[DFT (LDA)] Ba2TaIrO6 (P4/mmm): DOS near E_F (about ±0.2 eV) = 0.286 states/eV per atom
[DFT (LDA)] Ag2CuSn (Pm): DOS near E_F (about ±0.2 eV) = 0.291 states/eV per atom
[DFT-r2SCAN] SnGeSi4N8 (Pm): volume = 11.6 A^3/atom
[PET-OMAD-S (machine-learned potential)] NbTi3Si3Ge (Pm): volume = 14.9 A^3/atom
[DFT-PBEsol] TlBiS2 (P-6m2): DOS near E_F (about ±0.2 eV) = 0.267 states/eV per atom, ⟨v_F⟩ = 3.552 10⁵ m/s
[DFT-PBE] BeFeNi2 (P4/mmm), +2.25% biaxial strain parallel to (001): DOS near E_F (about ±0.2 eV) = 0.572 states/eV per atom, near-E_F spin polarization = -25.97 %, max. atomic spin moment m_s = 2.682 μ_B, energy difference ΔE with respect to the unstrained lattice = 6.570 meV atom⁻¹, avg. in-plane stress (+ = tension) = 4.341 GPa
[PBE+D3(BJ)] simple cubic Ge: volume = 19.2 A^3/atom; vs experiment: Ge (Fd-3m): volume 22.64 Å³/atom (298 K, diffraction)
[PET-MAD-S 1.6 (machine-learned potential)] δ-AuSn (P6_3/mmc), biaxially strained by -4.5% in the (11-20) plane, cell otherwise fixed: lowest Γ-point phonon frequency excluding acoustic modes (imaginary reported as negative) = 55.99 cm⁻¹
[DFT-PBE] SrCaRu2O6 (I-42m), +1% biaxial strain in the (001) plane: lattice strain Δd/d_0 of the (001) planes = -0.723 %
[DFT-PBEsol] Pd2NiPtGe4 (Pm), +3% biaxial strain parallel to (100): length of lattice vector a = 5.438 Å, lattice parameter b = 3.686 Å, unit-cell edge length c = 6.262 Å, crystallographic density D_x = 10.02 g/cc, mean nearest-neighbour (NN) spacing = 2.448 Å, shortest Ni–neighbor distance in the first coordination shell = 2.415 Å
[DFT (LDA)] 1T-HfSe2 (P-3m1), +3% biaxial strain in the (0001) plane, other dimensions held (remark: without LO-TO splitting): ω_max(Γ) = 204 cm⁻¹
[PBE+D3(BJ)] InGaSSe (P-6m2): incompressibility = 30 GPa
[DFT-PBE] CdZnTe2 (P-4m2), +1.6% strain applied along the [001] axis (remark: doubtful): static dielectric constant κ = 13.2
[DFT-PBEsol] YFe5 (P6/mmm), -2% biaxial strain in the (0001) plane: total magnetic moment per atom = 1.44 μB per atom
[DFT-PBE] KH2PO3S (Cm), +3% biaxial strain parallel to (100) (remark: doubtful): reciprocal of the direction-averaged inverse hole effective mass = 7.731 m₀
[DFT-PBEsol] NbW2CN2 (P3m1): DOS near E_F (about ±0.4 eV) = 0.513 states/eV per atom
[PBE+D3(BJ)] NbReS2Se2 (P3m1): crystallographic density D_x = 7.327 g/cc, mean nearest-neighbour (NN) spacing = 2.467 Å, length of lattice vector a = 3.317 Å, unit-cell edge length c = 11.92 Å, average nearest-neighbor distance at the 6-coordinate Nb site = 2.519 Å
[DFT-PBEsol] WNbIr2Co4 (Amm2): volume = 12.5 A^3/atom
[GFN1-xTB (tight binding)] CaF2-type NiSi2, +1.8% [001]/[110] shear strain: lowest Γ-point phonon frequency excluding acoustic modes (imaginary reported as negative) = 174.1 cm⁻¹
[DFT-PBEsol] MgGeNAs (P3m1), in the MgGeNSb lattice: calculated electronic band gap = 0.63 eV
[PBE+U] YFe4Ni3O12 (Im-3): formation enthalpy = -1.64 eV per atom
[DFT-r2SCAN] HfTaMoC3 (P3m1): volume = 11.3 A^3/atom
[GFN1-xTB (tight binding)] CdMgGa4O8 (F-43m): volume = 11.6 A^3/atom
[DFT-PBE] RuMo2Pd (P4/mmm), in the RuFe2Pd lattice: DOS near E_F (about ±0.4 eV) = 1.291 states/eV per atom
[r2SCAN+rVV10] WRuSi (P-62m): D(E_F) = 1.137 states/eV per atom
[PBE+D3(BJ)] CdHgSe2 (P-4m2): volume = 29.2 A^3/atom
[PBE+D3(BJ)] TiS2 (P-3m1), +2.4% strain applied along the [1-100] axis (remark: without LO-TO splitting): ω_max(Γ) = 372 cm⁻¹
[DFT-r2SCAN] Ge3Si3N8 (C2) (remark: doubtful): reciprocal of the direction-averaged inverse hole effective mass = 1.444 m₀
[DFT-r2SCAN] IrPt2PdSi4 (Pm): length of lattice vector a = 5.524 Å, lattice parameter b = 3.561 Å, unit-cell edge length c = 6.012 Å, crystallographic density D_x = 11.25 g/cc, mean nearest-neighbour (NN) spacing = 2.410 Å, angle between the a and c axes of the conventional cell = 90.42 degrees
[DFT-PBEsol] RuIrO4 (P21/c): formation enthalpy = -0.98 eV per atom
[DFT-PBE] Ge3Sn3N8 (Cc): formation enthalpy = 0.20 eV per atom
[DFT (LDA)] Ru3Ir2Co (C2/m), +1% biaxial strain parallel to (100): calculated electronic band gap = 0.00 eV